Simulation summary

formula & symmetry & system & observed & theory & remark & result \\
\hline
Ag$_{3}$AuSe$_{2}$ & R32 & uniaxial [11-20] strain of +1% & unstrained Ag3AuSe2 (I4132): band gap 0.9 eV (powder, diffuse reflectance) & HSE06 hybrid DFT & - & calculated smallest valence-to-conduction band gap at the same k-point 1.194 eV; strain energy per atom 0.181 meV/atom; σ (uniaxial, tension positive) 0.267 GPa \\
Pt$_{7}$Ga & Fm-3m & - & - & PET-OMat-S (machine-learned potential) & - & polycrystalline P-wave velocity 3.816 km s⁻¹; shear sound speed (polycrystalline) 1.458 km s⁻¹; θ$_{D}$^el 197.6 K \\
YAlHfN$_{2}$ & C2/m & - & - & PET-OMAD-S (machine-learned potential) & doubtful: it includes the strain energy of another functional's geometry & mixing energy relative to Al$_{2}$HfN$_{2}$ and Y$_{2}$HfN$_{2}$ in the R-3m structure -60.16 meV/atom \\
BaLa$_{2}$ZrO$_{6}$ & R3 & - & - & WC & - & calculated band-gap energy 3.90 eV \\
Zn2SnGeSb4 & I-4 & - & - & HSE06 hybrid DFT & - & heat of formation -0.09 eV atom⁻¹ \\
RuCo$_{2}$NiSi$_{8}$ & P4/mmm & - & - & mBEEF & doubtful & N(E) within ~0.4 eV of E$_{F}$ 0.316 states/eV per atom \\
Fe$_{2}$As$_{2}$O$_{7}$ & C2/m & in the unit cell of Fe$_{2}$P$_{2}$O$_{7}$ & - & r2SCAN meta-GGA & - & minimum optical phonon frequency ω$_{min}$ at the Γ point (imaginary modes negative) -199.9 cm⁻¹ \\
Zn5S2Te3 & R3m & - & - & Stillinger-Weber (force field) & - & Voigt–Reuss–Hill shear modulus 34.05 GPa; VRH Young's modulus 90.53 GPa; second-order elastic constant C$_{11}$ 160.6 GPa; second-order elastic constant C$_{12}$ 78.58 GPa; second-order elastic constant C$_{13}$ 54.59 GPa; second-order elastic constant C$_{33}$ 116.8 GPa \\
Se2S & C2 & - & - & HSE06+D3 & - & minimum optical phonon frequency ω$_{min}$ at the Γ point (imaginary modes negative) 84.53 cm⁻¹ \\
1T-tantalum diselenide & - & uniaxial ε_[11-20] = +1.6%, ε$_{⊥}$ = 0 & - & BEEF-vdW & without LO-TO splitting & highest-frequency Γ mode without LO–TO splitting 253 cm⁻¹ \\
Sr$_{3}$AsP & Pmmn & - & - & r2SCAN meta-GGA & - & reciprocal of the direction-averaged inverse hole effective mass 0.528 m₀ \\
Mg$_{2}$Sn$_{2}$P$_{3}$Sb & C2 & - & - & DFT (PBEsol) & doubtful & average ε$_{∞}$ 11.14; static refractive index n(0) averaged over directions 3.337 \\
ZnPb$_{4}$S$_{2}$Te$_{3}$ & R3m & - & - & DFT (PBEsol) & - & V/N 36.1 Å3/atom \\
MAX-phase Ta$_{2}$GaC & - & +2.4% biaxial strain in (0001), no Poisson relaxation & - & r2SCAN meta-GGA & - & N(E) within ~0.2 eV of E$_{F}$ 0.404 states/eV per atom; strain energy per atom 22.28 meV/atom; average in-plane stress (tensile positive) 9.741 GPa \\
AlGa3P4 & P3m1 & - & - & ωB97X & - & calculated smallest valence-to-conduction band gap at the same k-point 6.728 eV \\
BaCuSnGe$_{2}$ & I4mm & - & - & HSE06 hybrid DFT & - & heat of formation -0.35 eV atom⁻¹ \\
LaYBiTe & Cm & - & - & HSE06 hybrid DFT & - & N(E) within ~0.4 eV of E$_{F}$ 0.395 states/eV per atom \\
Sc$_{2}$InAl$_{3}$N$_{6}$ & P-3m1 & - & - & WC & - & calculated smallest valence-to-conduction band gap at the same k-point 1.881 eV \\
PbGe$_{3}$ & R-3m & - & - & HSE06 hybrid DFT & - & N(E) within ~0.2 eV of E$_{F}$ 0.069 states/eV per atom \\
spinel cadmium indate & Fd-3m & - & - & DFT-LDA & doubtful: it includes the strain energy of another functional's geometry & heat of formation -1.72 eV atom⁻¹ \\
Ta$_{3}$WCo$_{2}$ & Fmm2 & - & - & MACE-MPA-0 (machine-learned potential) & without LO-TO splitting & highest-frequency Γ mode without LO–TO splitting 227 cm⁻¹ \\
Al$_{3}$P$_{2}$Sb & I-4m2 & uniaxial [001] strain of +2% & - & DFT (PBEsol) & - & V/N 23.3 Å3/atom \\
LaPt3Al2 & P6/mmm & - & - & r2SCAN meta-GGA & - & V/N 18.2 Å3/atom \\
Ga$_{5}$PAs$_{4}$ & I-4m2 & under biaxial strain of +1.6% in the (001) plane & - & HSE06 hybrid DFT & - & minimum optical phonon frequency ω$_{min}$ at the Γ point (imaginary modes negative) 65.91 cm⁻¹ \\
FeCo$_{4}$Al$_{3}$ & P4/mmm & - & - & HSE12s & doubtful & V/N 13.1 Å3/atom \\
Ni$_{2}$In & Fd-3m & - & Ni2In (P63/mmc): volume 12.97 Å³/atom (diffraction) & HSE06 hybrid DFT & - & V/N 13.6 Å3/atom \\
VRh & P2/m & - & - & HSE06 hybrid DFT & - & heat of formation -0.53 eV atom⁻¹ \\
Ta$_{3}$CrRu$_{4}$ & Im-3m & - & - & DFT (PBEsol) & - & minimum optical phonon frequency ω$_{min}$ at the Γ point (imaginary modes negative) 54.65 cm⁻¹ \\
BaPdAs & P-6m2 & - & - & DFT-LDA & - & heat of formation -0.94 eV atom⁻¹ \\
ZrOsSn & P-62m & - & - & BEEF-vdW & - & calculated band-gap energy 0.00 eV \\
RuPt$_{2}$AuAl$_{2}$ & P-4m2 & in the unit cell of RuPt$_{2}$CuAl$_{2}$ & - & DFT (PBEsol) & - & electron-phonon resistivity at 300 K 35.5 micro-ohm cm \\
Sc$_{2}$MoAl$_{2}$Ga & C2/m & - & - & HSE06 hybrid DFT & - & V/N 17.8 Å3/atom \\